Q: What does TASK give for ordered Cd$_{0.75}$Hg$_{0.25}$S$_{0.5}$Se$_{0.5}$ (R3m, #160) (+3% biaxial strain in the (10-10) plane, other dimensions held)?
A: The theoretical smallest direct gap is 1.105 eV.

Task: estimate the DFT-HSE06 result for Ga$_2$Al$_3$InN$_6$ (Cm, #8) (+3% biaxial strain in the (001) plane, other dimensions held).
Answer: theoretical smallest direct gap 3.213 eV

Task: estimate the GW (G₀W₀@r2SCAN) result for Bi$_4$O$_7$ (P$\bar{1}$, #2) (+2% biaxial strain in the (001) plane, other dimensions held).
Answer: theoretical smallest direct gap 2.578 eV
When unstrained Bi4O7 (P-1) is measured, the band gap is 1.89 eV (optical gap quoted from earlier work).

Task: estimate the HSEsol result for WOCl$_4$ (tungsten oxytetrachloride) (I4, #79) (-1% biaxial strain in the (001) plane).
Answer: theoretical smallest direct gap 2.926 eV

Q: What does r2SCAN50 give for Pb$_2$O$_3$ (lead sesquioxide) (P2$_1$/c, #14) (at 4 GPa)?
A: The theoretical smallest direct gap is 4.732 eV.

Q: What does HISS give for ordered K$_{0.5}$Li$_{0.5}$CuBr$_2$ (I222, #23)?
A: The theoretical smallest direct gap is 5.121 eV.

Task: estimate the DFT-HSE06 result for InB$_3$N$_4$ (Cm, #8).
Answer: theoretical smallest direct gap 1.997 eV

Q: What does HISS+SOC give for ordered Ba$_{0.5}$Sr$_{0.5}$SO$_4$ (R$\bar{3}$, #148) (on the lattice of BaSrSe2O8)?
A: The theoretical smallest direct gap is 8.485 eV.

Task: estimate the evGW0@r2SCAN result for ordered W$_{0.5}$Mo$_{0.5}$Te$_2$ (R3m, #160).
Answer: theoretical smallest direct gap 1.504 eV

Task: estimate the HISS result for SnGaAgSe$_4$ (I$\bar{4}$, #82).
Answer: theoretical smallest direct gap 2.228 eV

Q: What does HSE12 give for ordered Mg$_{0.25}$Cd$_{0.75}$O (P$\bar{4}$3m, #215)?
A: The theoretical smallest direct gap is 2.265 eV.

Q: What does DFT-PBEsol give for CoPS (cobalt phosphosulfide) (Pmn2$_1$, #31) (remark: doubtful: the gap is so narrow that the bands may be crossed or inverted)?
A: The theoretical smallest direct gap is 0.906 eV.

Task: estimate the MN15 result for CsRbLi₄BiSb (Pmm2).
Answer: theoretical smallest direct gap 1.816 eV

Task: estimate the TASK result for ordered Sn$_{0.25}$Ge$_{0.5}$Si$_{0.25}$O$_2$ (P$\bar{4}$, #81).
Answer: theoretical smallest direct gap 5.257 eV

Q: What does DFT-PBEsol give for SrZn2PbTeSe3 (Pm)?
A: The theoretical smallest direct gap is 1.340 eV.

Q: What does DFT-PBEsol give for CdMgTe2 (Pmm2)?
A: The theoretical smallest direct gap is 1.384 eV.

Task: estimate the HISS+SOC result for kesterite ZnCu$_2$GeTe$_4$ (-1% uniaxial strain along [100]).
Answer: theoretical smallest direct gap 0.978 eV, E$_{strained}$ − E$_{unstrained}$ 0.410 meV per atom and tension-positive uniaxial stress -0.481 GPa

Q: What does DFT (LDA) give for MgCd2ZnTe4 (R3m)?
A: The theoretical smallest direct gap is 0.619 eV.

Q: What does rev-vdW-DF2 give for PtN2O2 (R-3m) (+3% biaxial strain in the (0001) plane)?
A: The theoretical smallest direct gap is 1.812 eV.

Task: estimate the DFT-PBEsol result for VTaSr$_3$O$_8$ (R3m, #160).
Answer: theoretical smallest direct gap 3.819 eV

Task: estimate the DFT-HSE06 result for In3GaAlN5 (Cm).
Answer: theoretical smallest direct gap 1.508 eV

Task: estimate the DFT-PBEsol result for BeZn4S4Te (R3m) (-1.2% uniaxial strain along [11-20]) (remark: doubtful: the gap is so narrow that the bands may be crossed or inverted).
Answer: theoretical smallest direct gap 0.136 eV

Q: What does DFT (LDA) give for GaY$_5$N$_6$ (P2/m, #10)?
A: The theoretical smallest direct gap is 0.279 eV.

Q: What does GW (G₀W₀@r2SCAN) give for AgHg2AlTe4 (I-42m) (at 3 GPa)?
A: The theoretical smallest direct gap is 1.160 eV.